Calculated properties

r²SCAN gives Fe substituting for In in L12 Pt3In (space group Pm-3m) (1 in 8) a cell parameter a of 3.999 Å, a mean dopant–neighbour distance over the 12 closest atoms of 2.771 Å and a ΔV_atom/V_atom of -1.121 %.
r2SCAN+D3(BJ) gives the point defect P_S (site 4 of 4) in MoW₃S₄Se₂Te₂ (space group P3m1) (sublattice concentration 1/16) a cell parameter a of 3.286 Å, a length of lattice vector c of 25.84 Å, a mean dopant–neighbour distance over the 3 closest atoms of 2.438 Å and a ΔV_atom/V_atom of -0.571 %.
r²SCAN gives NiCsC₂N₂Br (space group I4/mmm) a cell parameter a of 7.129 Å, a length of lattice vector c of 11.50 Å, a theoretical density of 3.675 g cm⁻³, a mean nearest-neighbor separation of 1.828 Å and a mean interatomic distance between nickel and its 4 nearest neighbouring atoms of 1.937 Å.
r²SCAN predicts that the point defect Cr_Mo in MoBaF₆ (space group R3̄) (sublattice concentration 1/4) has a cell parameter a of 6.212 Å, a length of lattice vector c of 15.50 Å, a mean dopant–neighbour distance over the 6 closest atoms of 1.897 Å and a ΔV_atom/V_atom of -8.141 %.
r²SCAN predicts that Cu₅P₂ (space group Ibam) has a cell parameter a of 5.749 Å, a b of 11.22 Å, a length of lattice vector c of 5.374 Å, a theoretical density of 7.274 g cm⁻³, a mean nearest-neighbor separation of 2.353 Å and a smallest interatomic separation of 2.320 Å.
r²SCAN predicts that Al₄Rh₃Ru (space group Pmmm) has a cell parameter a of 2.986 Å, a b of 4.200 Å and a length of lattice vector c of 8.406 Å.
GGA-PBEsol predicts that Zn₂CuAg (space group R3̄m) has a cell parameter a of 2.749 Å, a length of lattice vector c of 25.66 Å, a theoretical density of 8.966 g cm⁻³, a mean nearest-neighbor separation of 2.602 Å and a smallest interatomic separation of 2.553 Å.
r²SCAN predicts that ZnGa8Al2 (space group Cmmm) has a cell parameter a of 5.629 Å, a b of 5.735 Å and a length of lattice vector c of 11.91 Å.
r2SCAN+D3(BJ) predicts that the point defect Pb_W in 2H-WS₂ (sublattice concentration 1/8) has a cell parameter a of 3.263 Å, a length of lattice vector c of 12.27 Å, a mean dopant–neighbour distance over the 6 closest atoms of 2.601 Å and a ΔV_atom/V_atom of 4.891 %.
GGA-PBEsol predicts that Co substituting for Ni in L10 NiPt (space group P4/mmm) (1 in 16) has a cell parameter a of 2.678 Å, a length of lattice vector c of 3.582 Å, a mean dopant–neighbour distance over the 12 closest atoms of 2.625 Å and a ΔV_atom/V_atom of 0.091 %.
r²SCAN predicts that InCa₄Sb (space group P4/mmm) has a cell parameter a of 5.346 Å and a length of lattice vector c of 7.521 Å.
r²SCAN gives P substituting for O (site 2 of 3) in Sr2SnO4 (space group P42/ncm) (1 in 16) a cell parameter a of 5.995 Å, a length of lattice vector c of 12.35 Å, a mean dopant–neighbour distance over the 2 closest atoms of 2.431 Å and a ΔV_atom/V_atom of 6.582 %.
r²SCAN predicts that CdCrF6 (space group R-3) has a cell parameter a of 5.119 Å and a length of lattice vector c of 14.08 Å. Experiment gives it a = 5.14, c = 14.075 Å.
r²SCAN predicts that the point defect Sn_Pb (site 1 of 3) in Pb₆S₂Se₃Te (space group P3̄m1) (sublattice concentration 1/24) has a cell parameter a of 4.361 Å, a length of lattice vector c of 21.37 Å, a mean dopant–neighbour distance over the 6 closest atoms of 3.006 Å and a ΔV_atom/V_atom of -0.004 %.
r²SCAN gives AuRbTe (space group P6₃/mmc) a cell parameter a of 4.734 Å, a length of lattice vector c of 10.47 Å, a theoretical density of 6.699 g cm⁻³, a mean nearest-neighbor separation of 3.084 Å and a smallest interatomic separation of 2.733 Å. When it is measured, a = 4.681, c = 10.375 Å (diffraction).
r²SCAN predicts that the point defect Zn_Co (6-fold site) in Al₅Co₂ (space group P6₃/mmc) (sublattice concentration 1/8) has a cell parameter a of 7.723 Å, a length of lattice vector c of 7.463 Å, a mean dopant–neighbour distance over the 6 closest atoms of 2.424 Å and a ΔV_atom/V_atom of 2.134 %.
GGA-PBEsol predicts that the point defect O_F in LiF (space group I4/mmm) (biaxial ε_∥ = -1.6% on (001), 6.25% O) has a cell parameter a of 2.785 Å, a length of lattice vector c of 4.082 Å, a mean dopant–neighbour distance over the 6 closest atoms of 2.025 Å and a ΔV_atom/V_atom of 0.827 %.
r²SCAN gives the point defect Hg_Al in AlZn₇ (space group Fm3̄m) (sublattice concentration 1/4) a cell parameter a of 7.796 Å, a mean dopant–neighbour distance over the 12 closest atoms of 2.811 Å and a ΔV_atom/V_atom of 1.290 %.
r²SCAN gives the point defect Ag_Ni in InNi₃ (space group P6₃/mmc) (5.56% Ag doping) a cell parameter a of 5.331 Å, a length of lattice vector c of 4.220 Å, a mean dopant–neighbour distance over the 12 closest atoms of 2.681 Å and a ΔV_atom/V_atom of 2.232 %.
HSE06+D3 predicts that BeS (space group P3̄m1) has a cell parameter a of 3.442 Å, a length of lattice vector c of 6.140 Å, a theoretical density of 2.165 g cm⁻³, a mean nearest-neighbor separation of 2.075 Å and a mean interatomic distance between sulfur and its 4 nearest neighbouring atoms of 2.102 Å. Experimentally, BeS (cubic, F-43m) has a density of 2.36 g/cm³ (298 K).
r²SCAN gives ScCaB₄ (space group P6/mmm) a cell parameter a of 3.191 Å and a length of lattice vector c of 7.541 Å.
r²SCAN predicts that the point defect Hf_Zr (site 2 of 3) in NbTi₃Zr₃N₇ (space group R3m) (11.1% Hf doping) has a cell parameter a of 3.118 Å, a length of lattice vector c of 53.58 Å, a mean dopant–neighbour distance over the 6 closest atoms of 2.228 Å and a ΔV_atom/V_atom of -0.229 %.
r²SCAN gives the point defect Ru_Si in C40 WSi₂ (16.7% Ru doping) a cell parameter a of 4.648 Å, a length of lattice vector c of 6.591 Å, a mean dopant–neighbour distance over the 10 closest atoms of 2.652 Å and a ΔV_atom/V_atom of 2.889 %.
r²SCAN predicts that Ga₅InAs₆ (space group P4̄m2) has a cell parameter a of 4.057 Å and a length of lattice vector c of 17.25 Å.